formula & space group & case & method & remark & result & experiment \\
\hline
zinc-blende aluminum phosphide & F-43m, #216 & Si$_{Al}$ defect, 1/16 substitution & DFT-PBEsol & - & ΔE$_{sub}$ 1.6 eV & - \\
Co$_3$Ir intermetallic & P6$_3$/mmc, #194 & - & DFT-PBE & - & a-axis length 5.139 Å; cell length c 4.122 Å & - \\
gallium aluminum arsenide Ga$_5$AlAs$_6$ & Pm, #6 & - & MS2 & - & calculated largest gap near E$_F$ 1.124 eV; calculated highest occupied to lowest unoccupied eigenvalue gap 1.124 eV & - \\
BPS$_4$ (boron thiophosphate) & I-4, #82 & Hg$_{B}$ defect, 1/5 substitution & DFT-r2SCAN & - & ΔE$_{sub}$ 2.5 eV & - \\
indium gallium antimonide InGaSb$_2$ & Cm, #8 & Zn$_{Ga}$ defect (6-fold site), 1/8 substitution & PET-MAD-S 1.6 (machine-learned potential) & - & ΔE$_{sub}$ 0.1 eV & - \\
CoP$_2$ (cobalt diphosphide) & P2$_1$/c, #14 & (010) facet, 11.1-Å-thick slab & r2SCAN0 & doubtful: the step to a band edge, which was taken from another method's bands, may not hold here & electron affinity (EA) 4.8 eV & - \\
barium calcium zirconium oxide BaCaZr$_2$O$_6$ & I-42m, #121 & - & DFT-r2SCAN & - & E$_{mix}$ (ref. BaZrO$_3$ and CaZrO$_3$, both I4/mcm) 14.82 meV/atom & - \\
Al3In2BN6 & P1 & - & DFT-PBEsol & - & calculated energy gap 2.3 eV & - \\
IrPtO4 & Cmmm & - & DFT-PBE & - & heat of formation -0.6 eV per atom & - \\
HgAlInTe4 & C2 & - & PBEsol+D3 & - & V/N 32 A^3/atom & - \\
cadmium mercury calcium sulfide CdHgCa$_2$S$_4$ & P3m1, #156 & P$_{S}$ defect (next to 1 Ca and 3 Cd), 1/16 substitution & DFT-PBE & - & a-axis length 4.377 Å; cell length c 13.96 Å; average bond length at the dopant site (4 nearest neighbors) 2.679 Å; relative change in mean atomic volume 0.324 % & - \\
ScGe2SbTe5 & P3m1 & I substituting for Te (next to 3 Sb), 5% I & rev-vdW-DF2 & doubtful & net μ$_{spin}$ per cell 0.324 μ_B; maximum local spin moment 0.025 μ_B & - \\
HfSnS4 & Imma & (110) surface, 10.3 Å film & HSE06@PBE & - & electron affinity (EA) 4.9 eV & - \\
indium gallium aluminum antimonide InGaAlSb$_3$ & Imm2, #44 & neutral Sb$_{i}$ defect, periodic cell with 30 atoms & DFT-HSE06 & - & maximum local spin moment 0.160 μ_B & - \\
Ti8C5 & R-3m & N substituting for C (site 2 of 3), 1 in 10 & DFT-r2SCAN & - & a-axis length 6.100 Å; cell length c 14.85 Å; average bond length at the dopant site (6 nearest neighbors) 2.146 Å; relative change in mean atomic volume -0.734 % & - \\
rock-salt niobium carbide & Fm-3m, #225 & (001) facet, 4.4-Å-thick slab & DFT-PBE & - & DOS within ~0.2 eV of E$_F$ 0.356 states/eV per atom & - \\
BN & P-6m2 & sheet, 1 layer & vdW-DF-cx & - & electron affinity (EA) 1.5 eV & BN (cubic, F-43m): electron affinity -0.3 eV \\
cesium rubidium calcium arsenide Cs$_3$Rb$_2$Ca$_2$As$_3$ & Imm2, #44 & - & DFT-PBE & - & heat of formation -0.5 eV per atom & - \\
fcc copper & - & - & PET-OMat-S (machine-learned potential) & - & V/N 12 A^3/atom & volume 11.50 Å³/atom (diffraction) \\
hexagonal gallium phosphide & - & (11-20) facet, 7.7-Å-thick slab & DFT-PBEsol & - & E$_{vac}$ − E$_{VBM}$ 5.5 eV & GaP (F-43m): ionisation energy 6 eV (approximate) \\
1T-hafnium diselenide & - & two-dimensional (2D) nanosheet, 4-layer & DFT-PBE & - & E$_{vac}$ − E$_{VBM}$ 5.4 eV & - \\
SiGe$_5$N$_8$ & Cc, #9 & neutral Va$_{Ge}$ defect (site 5 of 5), periodic cell with 28 atoms & PBE+D3(BJ) & - & net μ$_{spin}$ per cell 3.999 μ_B; maximum local spin moment 0.634 μ_B & - \\
rock-salt lithium fluoride & - & neutral Va$_{F}$ defect, periodic cell with 54 atoms & PBE0@PBE & - & calculated largest gap near E$_F$ 7.087 eV; calculated highest occupied to lowest unoccupied eigenvalue gap 3.146 eV; net μ$_{spin}$ per cell 1 μ_B; maximum local spin moment 0.026 μ_B & undoped LiF (Fm-3m): band gap 13.6 eV (direct, at zone centre) \\
SnS (tin monosulfide) & Pnma, #62 & - & PET-OMat-S (machine-learned potential) & - & heat of formation -0.5 eV per atom & formation enthalpy -100 kJ/mol (298 K) \\
Hg$_5$Se$_2$Te$_3$ & C2, #5 & (100) facet, 5.1-Å-thick slab & DFT-PBE & doubtful: the cells may differ in a second way, such as a distortion that only some of them made, so their differences needn't come from the stated change & electron affinity (EA) 3.8 eV & - \\
Zr2Ag & I4/mmm & (001) surface, 11.9 Å film & DFT-r2SCAN & - & DOS within ~0.2 eV of E$_F$ 1.299 states/eV per atom & - \\
Th2S3-type Ti2O3 & Pnma & (100) surface, 3.9 Å film & DFT-PBEsol & - & surface formation energy 1.2 J m-2 & - \\
Nb2WMoS8 & Pmm2 & Fe substituting for Mo, 1 in 4 & GFN1-xTB (tight binding) & - & DOS within ~0.4 eV of E$_F$ 0.514 states/eV per atom & - \\
beta-antimony tetroxide & C2/c, #15 & - & rSCAN & - & calculated direct band gap 2.782 eV & SbO2 (Pna21): band gap 3.26 eV (powder, UV-vis absorption at room temperature) \\
WPt intermetallic & Pmma, #51 & (001) facet, 10.0-Å-thick slab & rev-vdW-DF2 & - & vacuum work function 5.4 eV & - \\
scandium gallium aluminum oxide ScGa$_2$AlO$_6$ & R3, #146 & Sn$_{Al}$ defect, 1/4 substitution & DFT-PBEsol & - & calculated largest gap near E$_F$ 3.177 eV; calculated highest occupied to lowest unoccupied eigenvalue gap 0.000 eV & - \\
CoPd & - & (100) film, about 8 Å thick ({110} on the underlying cubic axes), with Ir for the outermost Pd & DFT-PBEsol & - & mean distance to the closest neighbouring atom 2.429 Å; distance between the outermost atomic planes 6.439 Å; nearest-neighbour distance from a substitution site to the rest of the slab 2.437 Å & - \\